| formula | space group | case | lab value | method | calculated band gap [eV] |
|---|---|---|---|---|---|
| Ga1 N2 O1 P1 | Cm | (001) plane strained biaxially by +3% | - | HSE06@PBE | 4.5 |
| Li1 O2 Sb1 | R-3m | - | - | GW (G0W0@PBE) | 1.1 |
| Sn6SSe3Te2 | C2/m | on the lattice of Ge6SSe3Te2 | - | DFT-LDA | 0.0 |
| In1 O3 Sc1 | R3c | (10-10) plane strained biaxially by +1% | - | DFT (PBEsol) | 2.8 |
| Cs2 Hf1 S3 | P2<sub>1</sub>/m | -2.25% uniaxial deformation along [001], cell otherwise fixed | - | DFT (PBE) | 1.5 |
| ordered Sn<sub>0.25</sub>Ge<sub>0.75</sub>S | Pm | - | Sn0.25Ge0.75S (Pnma): band gap 1.4 eV (nanostructure, diffuse reflectance) | GW (G0W0@PBE) | 1.3 |
| S4 Zr3 | Cmmm | - | - | DFT (PBE) | 0.0 |
| cuprite (cuprous oxide) | - | - | band gap 2.17 eV (cubic, 298 K) | GW (G0W0@LDA) | 1.3 |
| BiBr3 | P63/m | - | - | HSE06@PBE | 3.5 |
| ordered Mg<sub>0.25</sub>Zn<sub>0.75</sub>O | P3m1 | (0001) plane strained biaxially by +1.6% | Mg0.25Zn0.75O (alloy, P63mc): band gap 3.83 eV (film, optical absorption) | GW (G0W0@PBEsol) | 2.5 |
| Nb1 Si6 Ta1 V1 | P2 | - | - | DFT-LDA | 0.0 |
| ZnGa<sub>2</sub>S<sub>4</sub> (zinc thiogallate) | Aem2 | - | - | DFT (PBE) | 1.8 |
| ordered Hf<sub>0.5</sub>Zr<sub>0.25</sub>Ti<sub>0.25</sub>O<sub>2</sub> | P-4m2 | (001) plane strained biaxially by +2.4% | - | PBE0 | 4.3 |
| Co1 Ni1 Si2 | P2<sub>1</sub> | - | - | DFT (PBE) | 0.0 |
| Mo1 S8 Sn1 W2 | P3m1 | -3% uniaxial deformation along [11-20], cell otherwise fixed | - | PBE+D3(BJ) | 0.0 |
| ordered Ge<sub>1.5</sub>Si<sub>1.5</sub>N<sub>4</sub> | C2 | uniaxial [001] strain of +2.4% | - | HSE03 | 4.2 |
| ordered MgS<sub>0.5</sub>Te<sub>0.5</sub> | P4/mmm | at 8 GPa | - | DFT (PBEsol) | 1.0 |
| Te3 V2 | R-3 | (0001) plane strained biaxially by -1% | - | DFT (PBE) | 0.0 |
| O2 Sc2 Se1 | I4/mmm | at 15 GPa | - | GW (G0W0@PBE) | 2.5 |
| ScGaN2 | C2/m | - | - | SCAN | 1.7 |
| O3 Se3 W2 | Cmm2 | - | - | HSEsol | 0.0 |
| Eu1 Ga4 | I4/mmm | (001) plane strained biaxially by +3% | - | DFT (PBE) | 0.0 |
| In3GaSe3S | P3m1 | +1.5% biaxial strain in the (0001) plane | - | HSE06@PBE | 0.8 |
| TiMo2Ni9 | R3m | -0.5% uniaxial strain along [0001] | - | DFT (PBE) | 0.0 |